Formula	Symmetry	Case	Method	Remark	Result	measured
CoZn<sub>4</sub>O<sub>5</sub>	#71	-	LAK	doubtful	density of states within about 0.4 eV of the Fermi energy 0.213 states/eV per atom; spin polarization P close to the Fermi level -99.30 %	-
WZ InAs(10-10)	-	15.1 Å film	HSE06	-	calculated bandgap 0.9 eV	InAs (wurtzite, P63mc): band gap 0.48 eV (nanostructure, 10 K, polarized photocurrent spectroscopy)
Zr<sub>2</sub>MoRh<sub>3</sub>	#166	neutral Zr vacancy (V<sub>Zr</sub>), 24-atom cell, from the pure elements	PBE	-	E<sub>f</sub> 3.0 eV	-
C54 TiGe<sub>2</sub>(010)	#70	8.7 Å film	PET-OMAD-S (machine-learned potential)	-	surface formation energy 1.6 J/m2	-
HgCd2S2Se	P3m1	(11-20) surface, 8.4 Å film	PBE+D3(BJ)	doubtful: it includes the strain energy of another functional's geometry	surface formation energy 0.4 J/m2	-
2H-SnS<sub>2</sub>	#164	two-dimensional crystal, 2 layers	PBE+D3(BJ)	-	cleavage energy E<sub>cl</sub> 0.3 J/m2	-
HfZr5Si2O16	I-4m2	-	r2SCAN	-	CBM effective mass 2.70 m_e	-
Au<sub>2</sub>InGa<sub>2</sub>(0001)	#194	13.2 Å film	r2SCAN	doubtful	density of states within about 0.2 eV of the Fermi energy 0.395 states/eV per atom	-
GaAl<sub>5</sub>As<sub>6</sub>	#25	substitutional P on the As site (P<sub>As</sub>) (site 1 of 4), 1 in 12	r2SCAN	-	calculated max. energy gap near E<sub>F</sub> 1.746 eV; calculated E<sub>gap</sub> (HOMO-LUMO) 1.746 eV	-
hexagonal diamond Si	P63/mmc	(11-20) surface, 9.6 Å film, hydrogen-capped	PBEsol	-	slab thickness between the outermost non-H nuclei 7.610 Å; closest contact distance among atoms other than hydrogen 2.340 Å	-
ordered Mg<sub>0.75</sub>Zn<sub>0.25</sub>Sn<sub>0.5</sub>Ge<sub>0.5</sub>N<sub>2</sub>	#1	-	PET-OMat-S (machine-learned potential)	-	polycrystalline transverse sound velocity 3.841 km/s; Θ<sub>D</sub> (elastic) 539.4 K	-
antifluorite Rb<sub>2</sub>S	-	substitutional I on the S site (I<sub>S</sub>), 25% I	LDA	doubtful	net spin magnetization integrated over the cell 0.407 Bohr magnetons; maximum local spin moment 0.041 Bohr magnetons	-
ordered PtGe<sub>0.5</sub>Si<sub>0.5</sub>	#31	-	PET-OMAD-S (machine-learned potential)	-	lowest zone-center optical phonon frequency (negative if imaginary) 30.58 cm^-1	-
ordered Zn<sub>0.5</sub>Hg<sub>0.5</sub>Te	#115	-	Stillinger-Weber (force field)	-	atomic volume 31 Å³/atom	-
Na2BiNbO6	Fm-3m	-	r2SCAN	-	E<sub>f</sub> -2.0 eV atom⁻¹	-
β-Sn3N4	P63/m	C substituting for N (site 1 of 2), 12.5% C	PBE	-	lattice parameter along the a axis 9.086 Å; c-axis lattice parameter 3.431 Å; mean dopant-site bond length (CN = 3) 2.128 Å; per-atom volume change ΔV/V<sub>0</sub> 2.075 %	-